With PBE+U, we obtain for TlNi3F7 [Imma] a maximum atom-resolved spin moment of 1.850 μB.
With DFT-PBE, we obtain for an atomically thin sheet of InCr2FeO4I4 (remark: not the ground state) a maximum atom-resolved spin moment of 3.580 μB.
Calculations on rhombohedral Li2CoMn3O8 [R-3m, rhombohedral] ([11-20] axis strained by +3%, remaining dimensions unchanged) with DFT-PBE yield a maximum atom-resolved spin moment of 2.280 μB, an energy difference ΔE with respect to the unstrained lattice of 6.457 meV per atom and a uniaxial tensile stress (negative in compression) of 7.001 GPa.
With BLYP, we obtain for rhombohedral TiYSc2O6 [R32, rhombohedral] a maximum atom-resolved spin moment of 0.888 μB.
Calculations on Cd2AsVO6 [Cmc21] with DFT-r2SCAN yield a maximum atom-resolved spin moment of 1.790 μB.
Calculations on cubic MnGa4 [Im-3m, cubic] with DFT-r2SCAN yield a maximum atom-resolved spin moment of 1.778 μB. Measurements on it find an ordered moment of 0.8 μB (cubic PtHg4 type, for Mn, 1.5 K, neutron powder diffraction).
Calculations on orthorhombic NbTi3O8 [C222, orthorhombic] (sheared by +3% between the [100] and [010] axes) with DFT-PBE yield a maximum atom-resolved spin moment of 0.163 μB, an energy difference ΔE with respect to the unstrained lattice of 1.422 meV per atom and a shear stress σs of 1.242 GPa.
With DFT-HSE06, we obtain for orthorhombic Nb3VO8 [Cmmm, orthorhombic] (uniaxial strain ε = +2.4% along [001]) a maximum atom-resolved spin moment of 2.403 μB.